Crystal & Symmetry & Case & experiment & Theory & Remark & Highest phonon wavenumber at q = 0 (without LO–TO splitting) [cm-1] \\
\hline
Al5P2As3 & I-4m2 & - & - & GGA-PBEsol & without LO-TO splitting & 440 \\
ScAlTe3 & P21/m & - & - & GGA-PBEsol & without LO-TO splitting & 380 \\
Pb4GeSe2Te3 & R3m & - & - & GGA-PBEsol & without LO-TO splitting & 150 \\
Mg2HgSTe2 & Imm2 & - & - & r²SCAN & without LO-TO splitting & 318 \\
Al3GaS4Te2 & Cm & - & - & r²SCAN & without LO-TO splitting & 484 \\
Ca$_{3}$Sn$_{2}$Cu$_{2}$As$_{4}$ & P$\bar{3}$m1 & - & - & PET-OMAD-S (machine-learned potential) & without LO-TO splitting & 236 \\
Pt5Al & P4/mmm & - & - & LDA & without LO-TO splitting & 357 \\
Y$_{2}$HfIn$_{2}$ & Immm & - & - & SevenNet-l3i5 (machine-learned potential) & doubtful: it relaxed to a cell whose proportions differ from the given one's by over 8%; without LO-TO splitting & 169 \\
SbGa$_{3}$NAs$_{3}$ & Pm & - & - & HSE & without LO-TO splitting & 581 \\
LuAgO$_{2}$ & P6$_{3}$/mmc & - & - & r²SCAN+D3(BJ) & without LO-TO splitting & 670 \\
La2PtMgN & P4/mmm & - & - & GGA-PBEsol & without LO-TO splitting & 614 \\
B3NP2 & Imm2 & - & - & PET-MAD-S 1.6 (machine-learned potential) & without LO-TO splitting & 980 \\
Ca$_{2}$ZnGa & Fm$\bar{3}$m & constrained to the Ca$_{2}$AuGa lattice & - & PET-OMat-S (machine-learned potential) & without LO-TO splitting & 190 \\
K$_{2}$Li$_{4}$PSb & Pmm2 & - & - & GGA-PBEsol & without LO-TO splitting & 450 \\
silver indium telluride (AgInTe$_{2}$) & I$\bar{4}$2d & ε$_{biax}$ = -2.4% in the (100) plane, all other strains zero & unstrained AgInTe2 (I-42d): highest zone-centre phonon 168 cm⁻¹ (far-infrared reflectivity) & r²SCAN & without LO-TO splitting & 177 \\
ScPt$_{2}$Zn$_{3}$ & P6/mmm & ε$_{biax}$ = +1% in the (0001) plane, all other strains zero & - & HSE & without LO-TO splitting & 280 \\
KNaTl$_{2}$I$_{4}$ & P2/m & - & - & GGA-PBEsol & without LO-TO splitting & 126 \\
SrAuCuGe$_{2}$ & I$\bar{4}$m2 & (001) in-plane biaxial strain of +0.75% & - & r²SCAN & without LO-TO splitting & 207 \\
TaAu & P4/nmm & uniaxial strain ∥ [100]: -2.4% & - & HSE & without LO-TO splitting & 186 \\
Ca$_{4}$NBiTe & Cmcm & - & - & r²SCAN & without LO-TO splitting & 447 \\
yttrium niobate (YNbO$_{4}$) & I4$_{1}$/amd & - & YNbO4 (M fergusonite (monoclinic), C2/c): highest zone-centre phonon 832 cm⁻¹ (Raman-active modes only, Raman spectroscopy) & MACE-MPA-0 (machine-learned potential) & without LO-TO splitting & 873 \\
CrMn$_{2}$Pd & Fm$\bar{3}$m & - & - & GGA-PBEsol & doubtful; without LO-TO splitting & 233 \\
HfSTe & R-3m & - & - & rVV10 & without LO-TO splitting & 284 \\
BeCuP & F$\bar{4}$3m & - & - & MACE-MPA-0+D3(BJ) (machine-learned potential) & without LO-TO splitting & 375 \\